Computed values

## bismuth phosphate (Cmcm), +0.75% biaxial strain in the (010) plane
mBJ results
theoretical lowest direct band-gap energy E_dir: 5.452 eV

## YSc₂GaN₄ (P2/m)
GW (G₀W₀@PBE) results
theoretical lowest direct band-gap energy E_dir: 1.178 eV

## CaI2 (Pnnm), +0.8% uniaxial strain along [010]
LDA results
theoretical lowest direct band-gap energy E_dir: 3.082 eV

## In2GaAlN4 (P3m1)
PBE results
theoretical lowest direct band-gap energy E_dir: 0.360 eV

## Zn4S3Se (Pm), +0.75% uniaxial strain along [001]
HSE06@PBE results
theoretical lowest direct band-gap energy E_dir: 2.879 eV

## PTeAsSe₂, sheet
HSE06 results
remark: doubtful: the step to a band edge, which was taken from another method's bands, may not hold here
theoretical lowest direct band-gap energy E_dir: 0.689 eV

## HfSiC₂ (P3m1), on the lattice of TiSiC2
LDA results
theoretical lowest direct band-gap energy E_dir: 1.224 eV

## rock-salt AgCl (Fm-3m), on the lattice of NaCl
GW (G₀W₀@LDA) results
theoretical lowest direct band-gap energy E_dir: 4.336 eV
expt.: unstrained AgCl (Fm-3m): smallest direct gap = 5.15 eV

## cubic cadmium selenide (F4̄3m), -0.5% uniaxial strain along [110]
PBE0 results
theoretical lowest direct band-gap energy E_dir: 2.029 eV
expt.: unstrained CdSe (sphalerite, F-43m): band gap = 1.7 eV (300 K, direct)

## defect chalcopyrite zinc indium selenide, +2% biaxial strain in the (001) plane
PBE+D3(BJ) results
theoretical lowest direct band-gap energy E_dir: 1.058 eV
expt.: unstrained ZnIn2Se4 (thiogallate, I-4): smallest direct gap = 1.82 eV (300 K, optical)

## LiAg₃Cl₄ (P4̄3m)
PBEsol+U results
theoretical lowest direct band-gap energy E_dir: 1.776 eV

## Y3Sc2Al2N7 (R3m), -1.5% biaxial strain in the (0001) plane, other dimensions held
PBE results
remark: doubtful: the gap is so narrow that the bands may be crossed or inverted
theoretical lowest direct band-gap energy E_dir: 0.818 eV

## PbO (Pmn21), on the lattice of SnO
r2SCAN0 results
theoretical lowest direct band-gap energy E_dir: 3.406 eV
expt.: unstrained PbO (P4/nmm): smallest direct gap = 2.84 eV (300 K, optical absorption)

## cubic gallium arsenide, -0.75% biaxial strain in the (001) plane
PBE results
theoretical lowest direct band-gap energy E_dir: 0.189 eV
expt.: unstrained GaAs (sphalerite, F-43m): band gap = 1.42 eV (298 K)

## In₂GaAlO₆ (P6̄m2), at 3 GPa
HSE06@PBE results
theoretical lowest direct band-gap energy E_dir: 3.605 eV

## bismuth chloride (P3̄)
PBE+D3(BJ) results
theoretical lowest direct band-gap energy E_dir: 3.264 eV